DFT results

HSE06 hybrid DFT run on Rb₂HfIBr₅ (space group I4mm), [110], [001] shear strain component = +0.75% finished: calculated band gap = 3.8 eV
rVV10 run on LaAuAl (space group Imm2) finished: calculated band gap = 0.0 eV
HSE06 hybrid DFT run on Na2HgTe2 (space group I4/mmm) finished: calculated band gap = 1.6 eV
HSE06 hybrid DFT run on Nb₈Sn (space group Fmmm) finished: calculated band gap = 0.0 eV
MVS run on CaMg₂P₂ (space group P3̄m1) finished: calculated band gap = 2.0 eV
rev-vdW-DF2 run on In₂AlGaSe₆ (space group P1) finished: calculated band gap = 1.0 eV
DFT (PBEsol) run on zincblende BP, +2% [110] uniaxial strain, lateral dimensions fixed finished: calculated band gap = 1.0 eV [experiment: unstrained BP (F-43m): band gap = 2.0 eV (300 K)]
r²SCAN+rVV10 run on 1T-SnSe2 (space group P-3m1) finished: calculated band gap = 0.9 eV [experiment: band gap = 1.02 eV]